First-principles data

According to GGA-PBEsol, F3LiMg in Pnma, No. 62 has a density of 2.95 g/cm³.

At the r2SCANh level, LaAgO2 in R-3m shows a calculated energy gap of 4.05 eV.

At the r2SCAN+U level, F9Mn2Rb3 in C2, No. 5 shows an enthalpy of formation of -2.95 eV atom⁻¹.

According to PBEsol, harmonic, Hf3NZr3 in R3, No. 146 has a lowest zone-centre optic phonon wavenumber calculated with PBEsol (negative when imaginary) of 87 cm⁻¹, an ω_max(Γ) (PBEsol, no NAC) of 516 cm⁻¹, a lowest cell-doubling zone-boundary phonon frequency from PBEsol (imaginary frequencies given as negative) of 60 cm⁻¹, a PBEsol frequency of the most unstable phonon mode (negative, or 0 if no mode is unstable) of 0 cm⁻¹, a maximum lattice vibrational frequency at the PBEsol level of 517 cm⁻¹ and an average phonon wavenumber in GGA-PBEsol of 188 cm⁻¹.

At the r2SCAN+rVV10 level, MnNb2S4 in Pc, No. 7 shows a min(E_non-FM) − EFM of -35.2 meV per magnetic atom.

According to r²SCAN, Ni3Pd2Si3Sr in Cmcm, No. 63 (spin polarization neglected) has a density of 6.80 g/cm³, an energy of cohesion of 4.82 eV atom⁻¹ and a density of states at the Fermi energy of 0.41 per eV per atom.

According to r²SCAN, CaIr3GaGe in P-6m2 has a calculated energy gap of 0.00 eV.

According to AFQMC on cohesion (with the RPA's size correction), BeLiSb in P63mc, No. 186 has an E_coh (AFQMC) of 3.04 eV atom⁻¹ and a correlation share of E_coh of 44 %.

At the GGA-PBE level, antiperovskite HLi3S shows a volume of 11.0 Å^3/atom.

At the HSE level, InGaSiS4 in I-4 shows a calculated energy gap of 2.77 eV.

According to HSE, NaLiLu2O4 in Cccm has a calculated minimum direct energy gap of 5.80 eV and a density of 7.38 g/cm³.

At the r2SCAN+rVV10 level, BiCdISe2 in C2/m, No. 12 shows a volume of 29.1 Å^3/atom. Experimentally, BiCdISe2 (C2/m) has a volume of 29.18 Å³/atom (293 K, diffraction).

According to r2SCAN+rVV10, AuCsF4 in Immm, No. 71 has a bulk elastic modulus of 28 GPa.

At the HSE level, Na2O4Pd3 in Immm, No. 71 shows a magnetic moment of 0.00 μB per atom.

At the r2SCAN+D4 level, CINSe in Cmc21, No. 36 shows a density of 3.65 g/cm³ and an energy above the convex hull of competing phases of 474 meV atom⁻¹.

According to GGA-PBE, B2HoRu in Pnma, No. 62 (remark: 4f moments left out) has a magnetic moment of 0.00 μB per atom.

At the r²SCAN level, Ba2FeO6Tc in P63mc, No. 186 shows a volume of 13.6 Å^3/atom.

At the r²SCAN level, TlAlF4 in P4/mmm shows an enthalpy of formation of -3.26 eV atom⁻¹.

At the r2SCAN+rVV10 level, Cl2O3Pb2Si in I4/m, No. 87 shows a calculated energy gap of 3.48 eV.

At the GGA-PBE level, CrS2Tl in Cm, No. 8 shows an enthalpy of formation of -0.58 eV atom⁻¹.

At the r2SCAN+rVV10 level, Rb2RaBr4 in I-42d shows a density of 4.69 g/cm³, an energy above the convex hull of competing phases of -6 meV atom⁻¹ and an energy of cohesion of 3.54 eV atom⁻¹.

At the r2SCAN+rVV10 level, Hg2P2Se5S in Cc shows an enthalpy of formation of -0.20 eV atom⁻¹.

According to r2SCAN+U, CoO6Pa2 in P-3m1, No. 164 has a magnetic moment of 0.00 μB per atom.

At the r2SCAN+U level, CrLuO3 in Pnma, No. 62 shows a density of 8.58 g/cm³ and an energy above the convex hull of competing phases of -33 meV atom⁻¹.

According to r²SCAN, O6RuSbSr in P312, No. 149 has a magnetic moment of 0.00 μB per atom.

At the GGA-PBEsol level, FeCo2Be in Fm-3m shows a density of 7.78 g/cm³ and a density of states at the Fermi energy of 0.62 per eV per atom.

At the HSE level, Mo3O12W in Cm, No. 8 shows a calculated energy gap of 3.07 eV.

According to r2SCAN+rVV10, Cs2HgPbTe4 in I-42m, No. 121 has a shear modulus μ of 9 GPa and an E of 24 GPa.

At the r²SCAN level, AsCoZr in R3m, No. 160 shows a magnetic moment of 0.00 μB per atom.

According to r²SCAN, Cd2CsScTe4 in P3m1, No. 156 has a volume of 36.0 Å^3/atom.

At the r²SCAN level, B6Ni2TaV in Amm2, No. 38 shows a calculated energy gap of 0.00 eV.

According to r²SCAN, Mo3Si8W in P4/mmm, No. 123 has a volume of 13.4 Å^3/atom.